Simulation summary

When the lanthanum lutetium aluminum oxide LaLuAl2O6 (space group P-3m1, No. 164) (under biaxial strain of +0.75% in the (11-20) plane) is calculated with DFT (r2SCAN), the volume is 12.4 Å³/atom.
We ran MACE-MPA-0 (machine-learned potential) on the Sr-Ga compound SrGa2 (space group P6/mmm, No. 191) and found that its volume is 26.1 Å³/atom.
In experiments on CdS (P63mc) at ambient pressure, the volume is 25.12 Å³/atom (diffraction). When wurtzite CdS (at 4 GPa) is calculated with PET-MAD-S 1.6 (machine-learned potential), the volume is 23.9 Å³/atom.
When the V-Ni compound V2Ni (space group Fm-3m, No. 225) (at 12 GPa) is calculated with MEAM (force field), the volume is 14.7 Å³/atom.
In experiments on unstrained Fe (Im-3m), the volume is 11.64 Å³/atom (10 K, diffraction). When bcc Fe (space group Im-3m) (-2% biaxial strain in the (001) plane) is calculated with EAM (force field), the volume is 11.6 Å³/atom.
When the tin lead selenide SnPbSe2 (space group P4/nmm, No. 129) is calculated with PET-OMAD-S (machine-learned potential), the volume is 27.4 Å³/atom.
When Sc2AlN3 (space group P-3m1) (+1% uniaxial strain along [1-100]) is calculated with rSCAN, the volume is 10.4 Å³/atom.
When Mg2GeSiO6 (space group R3) is calculated with DFT (PBEsol), the volume is 9.3 Å³/atom.
We ran PET-OMat-S (machine-learned potential) on the Sn-Au-In compound Sn2AuIn (space group Fm-3m, No. 225) and found that its volume is 24.9 Å³/atom.
We ran DFT (PBE) on NbAg (space group P4/nmm) (+1% biaxial strain in the (001) plane) and found that its volume is 18.5 Å³/atom.
Experiment gives Zn3P2 (P42/nmc) a volume of 18.59 Å³/atom (diffraction). We ran PET-MAD-S 1.6 (machine-learned potential) on the zinc phosphide Zn3P2 (space group Pn-3m, No. 224) and found that its volume is 18.0 Å³/atom.
As measured, BiOI (P4/nmm) has a volume of 24.16 Å³/atom (diffraction). When tetragonal BiOI is calculated with PET-OMat-S+D3(BJ) (machine-learned potential), the volume is 24.1 Å³/atom.
When the tin molybdenum sulfide SnMoS4 (space group Cm, No. 8) (under uniaxial strain of +0.8% in the [010] direction) is calculated with DFT (LDA), the volume is 19.0 Å³/atom.
We ran DFT (PBEsol) on the Ba-Mn-Au compound BaMnAu2 (space group P4/mmm, No. 123) and found that its volume is 22.0 Å³/atom.
We ran rev-vdW-DF2 on W3MoS5Se3 (space group Pm, No. 6) (at 4 GPa) and found that its volume is 17.8 Å³/atom.
Experimentally, NbO2 (I41/a) has a volume of 11.59 Å³/atom (diffraction). When rutile NbO2 (space group P42/mnm, No. 136) is calculated with DFT (PBEsol), the volume is 11.6 Å³/atom.
When the sodium mercury phosphide NaHgP (space group P63mc, No. 186) is calculated with r2SCAN+D3(BJ), the volume is 24.8 Å³/atom.
When the cobalt nickel silicide Co3NiSi8 (space group C2/m, No. 12) (under uniaxial strain of +1% in the [010] direction) is calculated with GFN1-xTB (tight binding), the volume is 13.9 Å³/atom.
We ran PET-OMat-S (machine-learned potential) on CoCuSn2 (space group P-6m2) and found that its volume is 18.2 Å³/atom.
When L10 TiGa (space group P4/mmm, No. 123) (under uniaxial strain of +2.4% in the [001] direction) is calculated with DFT (PBE), the volume is 15.9 Å³/atom.
When the indium gallium selenide InGaSe3 (space group R32, No. 155) is calculated with MACE-MPA-0 (machine-learned potential), the volume is 24.3 Å³/atom.
We ran DFT (PBEsol) on kesterite-type Cu2ZnGeTe4 and found that its volume is 26.6 Å³/atom.
Experimentally, TaGa3 (I4/mmm) has a volume of 16.05 Å³/atom (diffraction). We ran DFT (PBE) on TiAl3-type TaGa3 and found that its volume is 16.1 Å³/atom.
When the cesium vanadium oxide Cs4V2O7 (space group P63/mmc, No. 194) is calculated with PBE+U, the volume is 25.4 Å³/atom.